First-principles data

Ca2SnO4 (Imma) / DFT (r2SCAN) / theoretical density: 4.263 g/cc / average nearest-neighbor distance ⟨dNN⟩: 2.128 angstrom / unit-cell edge length a: 6.473 angstrom / b lattice parameter: 6.645 angstrom / c lattice constant: 9.523 angstrom / first-shell ⟨d⟩ at the Ca site: 2.301 angstrom
K4BaSnSe2Te2 (Pm) / DFT (r2SCAN) / theoretical density: 3.068 g/cc / average nearest-neighbor distance ⟨dNN⟩: 3.056 angstrom / unit-cell edge length a: 9.555 angstrom / b lattice parameter: 4.782 angstrom / c lattice constant: 10.07 angstrom / ∠(a, c) of the conventional cell: 103.9 deg
BaLa2Pt3Sn3 (R32) / DFT (r2SCAN) / theoretical density: 9.447 g/cc / average nearest-neighbor distance ⟨dNN⟩: 2.926 angstrom / unit-cell edge length a: 8.104 angstrom / c lattice constant: 12.58 angstrom / average distance between Ba and its 12 nearest neighbours: 3.426 angstrom / average distance between La and its 12 nearest neighbours: 3.416 angstrom
RbRhS2 (R-3m) / DFT (r2SCAN) / theoretical density: 4.970 g/cc / average nearest-neighbor distance ⟨dNN⟩: 2.622 angstrom / unit-cell edge length a: 3.707 angstrom / c lattice constant: 21.26 angstrom / ⟨d⟩ from the S site to its 3 NNs: 2.422 angstrom
ordered Cs0.5Rb0.5AgTe (P-3m1) / hybrid DFT (HSE06) / theoretical density: 5.199 g/cc / average nearest-neighbor distance ⟨dNN⟩: 3.160 angstrom / unit-cell edge length a: 4.840 angstrom / c lattice constant: 10.85 angstrom / ⟨d⟩ from the Rb site to its 12 NNs: 3.819 angstrom
AuZrAsO5 (C2/c) / DFT (r2SCAN) / theoretical density: 6.192 g/cc / average nearest-neighbor distance ⟨dNN⟩: 1.828 angstrom / unit-cell edge length a: 7.749 angstrom / b lattice parameter: 8.649 angstrom / c lattice constant: 8.019 angstrom / ∠(a, c) of the conventional cell: 117.8 deg
Mg2HfO4 (C2/m) / DFT (r2SCAN) / theoretical density: 5.468 g/cc / average nearest-neighbor distance ⟨dNN⟩: 1.975 angstrom / unit-cell edge length a: 10.95 angstrom / b lattice parameter: 3.290 angstrom / c lattice constant: 5.117 angstrom / ∠(a, c) of the conventional cell: 106.4 deg
Rb2TaCl6 (Fm-3m) / DFT (r2SCAN) / theoretical density: 3.684 g/cc / average nearest-neighbor distance ⟨dNN⟩: 2.663 angstrom / unit-cell edge length a: 10.06 angstrom / ⟨d⟩ from the Ta site to its 6 NNs: 2.407 angstrom [experiment: a = 10.08 Å (single crystal, 296 K, single-crystal X-ray diffraction)]
Rb3RhH6 (Fm-3m), uniaxial strain ∥ [110]: -1.6% / DFT (r2SCAN) / theoretical density: 3.719 g/cc / average nearest-neighbor distance ⟨dNN⟩: 2.044 angstrom / shortest H–X distance (X in the first shell): 1.663 angstrom / maximum first-shell H–neighbour separation r_max: 1.665 angstrom / average lateral strain: 0.439 %
BaSi2 (P6/mmm) / DFT-PBEsol / theoretical density: 4.430 g/cc / average nearest-neighbor distance ⟨dNN⟩: 2.722 angstrom / unit-cell edge length a: 4.091 angstrom / c lattice constant: 5.003 angstrom / shortest distance between barium and a neighbouring atom: 3.441 angstrom [experiment: a = 4.39, c = 4.83 Å (diffraction); BaSi2 (orthorhombic BaSi2 type, Pnma): density = 3.68 g/cm³]
La2EuCaMg2 (I4/mmm) / DFT-PBEsol / theoretical density: 4.351 g/cc / average nearest-neighbor distance ⟨dNN⟩: 3.435 angstrom / unit-cell edge length a: 5.532 angstrom / c lattice constant: 25.86 angstrom / first-shell ⟨d⟩ at the La site: 3.650 angstrom
HfScRh2Cu2Si4 (C222) / DFT (r2SCAN) / theoretical density: 7.553 g/cc / average nearest-neighbor distance ⟨dNN⟩: 2.439 angstrom / unit-cell edge length a: 5.375 angstrom / b lattice parameter: 10.18 angstrom / c lattice constant: 5.373 angstrom / average distance between Sc and its 16 nearest neighbours: 3.049 angstrom
ZrTiN (Cmmm) / DFT (r2SCAN) / theoretical density: 5.976 g/cc / average nearest-neighbor distance ⟨dNN⟩: 2.153 angstrom / unit-cell edge length a: 7.012 angstrom / b lattice parameter: 7.661 angstrom / c lattice constant: 3.168 angstrom / average distance between Zr and its 3 nearest neighbours: 2.243 angstrom
Mo2AuC (P63/mmc) / DFT (r2SCAN) / theoretical density: 11.92 g/cc / average nearest-neighbor distance ⟨dNN⟩: 2.294 angstrom / unit-cell edge length a: 3.098 angstrom / c lattice constant: 13.44 angstrom / ⟨d⟩ from the Mo site to its 3 NNs: 2.097 angstrom
Zr2Ni2AlSb (I-42d) / hybrid DFT (HSE06) / theoretical density: 6.887 g/cc / average nearest-neighbor distance ⟨dNN⟩: 2.564 angstrom / unit-cell edge length a: 6.002 angstrom / c lattice constant: 12.01 angstrom / average distance between Al and its 10 nearest neighbours: 2.822 angstrom
Pb2ZnSnTe4 (P4mm) / DFT (r2SCAN) / theoretical density: 7.235 g/cc / average nearest-neighbor distance ⟨dNN⟩: 2.969 angstrom / unit-cell edge length a: 4.510 angstrom / c lattice constant: 12.51 angstrom / ⟨d⟩ from the Zn site to its 6 NNs: 3.067 angstrom
K2NaI2Br (Immm) / hybrid DFT (HSE06) / theoretical density: 3.054 g/cc / average nearest-neighbor distance ⟨dNN⟩: 3.252 angstrom / unit-cell edge length a: 4.712 angstrom / b lattice parameter: 6.970 angstrom / c lattice constant: 14.40 angstrom / average distance between I and its 6 nearest neighbours: 3.439 angstrom
Co3PtGeSi3 (R3) / DFT (r2SCAN) / theoretical density: 9.284 g/cc / average nearest-neighbor distance ⟨dNN⟩: 2.364 angstrom / unit-cell edge length a: 6.395 angstrom / c lattice constant: 8.011 angstrom / ⟨d⟩ from the Pt site to its 13 NNs: 2.635 angstrom
Cr2RuIr5 (I4/mmm) / DFT (r2SCAN) (remark: doubtful) / theoretical density: 17.62 g/cc / average nearest-neighbor distance ⟨dNN⟩: 2.687 angstrom / unit-cell edge length a: 5.383 angstrom / c lattice constant: 7.585 angstrom / average distance between Ir and its 12 nearest neighbours: 2.688 angstrom / average distance between Ru and its 12 nearest neighbours: 2.688 angstrom
V3Nb3Ir2 (R32) / DFT (r2SCAN) / theoretical density: 11.06 g/cc / average nearest-neighbor distance ⟨dNN⟩: 2.546 angstrom / unit-cell edge length a: 7.019 angstrom / c lattice constant: 8.614 angstrom / ⟨d⟩ from the V site to its 14 NNs: 2.880 angstrom
AgGa3 (P4/mmm) / DFT-PBEsol / theoretical density: 7.693 g/cc / average nearest-neighbor distance ⟨dNN⟩: 2.854 angstrom / unit-cell edge length a: 2.919 angstrom / c lattice constant: 8.028 angstrom / ⟨d⟩ from the Ga site to its 12 NNs: 2.903 angstrom
ordered In0.75Al0.25N (Pm) / DFT (r2SCAN) / theoretical density: 6.268 g/cc / average nearest-neighbor distance ⟨dNN⟩: 2.021 angstrom / unit-cell edge length a: 5.552 angstrom / b lattice parameter: 3.417 angstrom / c lattice constant: 5.969 angstrom / ∠(a, c) of the conventional cell: 90.23 deg
Mg3BeC8 (Immm) / r²SCAN+rVV10 / theoretical density: 2.080 g/cc / average nearest-neighbor distance ⟨dNN⟩: 1.522 angstrom / unit-cell edge length a: 5.197 angstrom / b lattice parameter: 5.593 angstrom / c lattice constant: 9.779 angstrom / average distance between Mg and its 2 nearest neighbours: 2.111 angstrom
Hf2GeTiO8 (Cmm2) / DFT (r2SCAN) / theoretical density: 7.489 g/cc / average nearest-neighbor distance ⟨dNN⟩: 1.951 angstrom / unit-cell edge length a: 6.603 angstrom / b lattice parameter: 6.608 angstrom / c lattice constant: 6.154 angstrom / ⟨d⟩ from the Ge site to its 6 NNs: 1.919 angstrom
BaSrCrTaO6 (F-43m) / hybrid DFT (HSE06) (remark: not the ground state) / theoretical density: 7.286 g/cc / average nearest-neighbor distance ⟨dNN⟩: 2.151 angstrom / unit-cell edge length a: 7.963 angstrom / average distance between Sr and its 12 nearest neighbours: 2.815 angstrom / average distance between Ba and its 12 nearest neighbours: 2.815 angstrom
CoCrO3 (R-3) / DFT-PBEsol / theoretical density: 5.944 g/cc / average nearest-neighbor distance ⟨dNN⟩: 1.913 angstrom / unit-cell edge length a: 4.861 angstrom / c lattice constant: 13.02 angstrom / ⟨d⟩ from the Cr site to its 6 NNs: 1.958 angstrom
P2S3 (P-1) / rVV10 / theoretical density: 2.242 g/cc / average nearest-neighbor distance ⟨dNN⟩: 2.159 angstrom / unit-cell edge length a: 5.623 angstrom / b lattice parameter: 8.720 angstrom / c lattice constant: 10.22 angstrom / ⟨d⟩ from the P site to its 3 NNs: 2.173 angstrom
LaGaSeS (Pm) / hybrid DFT (HSE06) / theoretical density: 5.589 g/cc / average nearest-neighbor distance ⟨dNN⟩: 2.626 angstrom / unit-cell edge length a: 4.168 angstrom / b lattice parameter: 4.218 angstrom / c lattice constant: 5.734 angstrom / ∠(a, c) of the conventional cell: 109.6 deg
SrIn4AgPd2 (Immm) / DFT (r2SCAN) / theoretical density: 8.020 g/cc / average nearest-neighbor distance ⟨dNN⟩: 2.823 angstrom / unit-cell edge length a: 4.019 angstrom / b lattice parameter: 8.075 angstrom / c lattice constant: 11.07 angstrom / ⟨d⟩ from the Ag site to its 2 NNs: 2.785 angstrom
HfWPt4 (Pmmm) / DFT-PBEsol / theoretical density: 20.18 g/cc / average nearest-neighbor distance ⟨dNN⟩: 2.761 angstrom / unit-cell edge length a: 2.854 angstrom / b lattice parameter: 3.874 angstrom / c lattice constant: 8.504 angstrom / ⟨d⟩ from the W site to its 12 NNs: 2.783 angstrom
TiNi2P2 (I4/mmm) / DFT (r2SCAN) / theoretical density: 6.217 g/cc / average nearest-neighbor distance ⟨dNN⟩: 2.295 angstrom / unit-cell edge length a: 3.590 angstrom / c lattice constant: 9.416 angstrom / ⟨d⟩ from the Ti site to its 16 NNs: 2.859 angstrom
ordered PbHgSe0.5Te1.5 (R-3m) / DFT (r2SCAN) / theoretical density: 8.807 g/cc / average nearest-neighbor distance ⟨dNN⟩: 3.081 angstrom / unit-cell edge length a: 4.402 angstrom / c lattice constant: 43.05 angstrom / ⟨d⟩ from the Hg site to its 6 NNs: 3.018 angstrom